PET-MAD-S 1.6 (machine-learned potential) predicts that diamond-cubic Ge in Fd-3m, No. 227 (at 0.5 GPa) has a V/N of 22.8 Å³ per atom. When Ge (Fd-3m) at ambient pressure is measured, the volume is 22.63 Å³/atom (diffraction).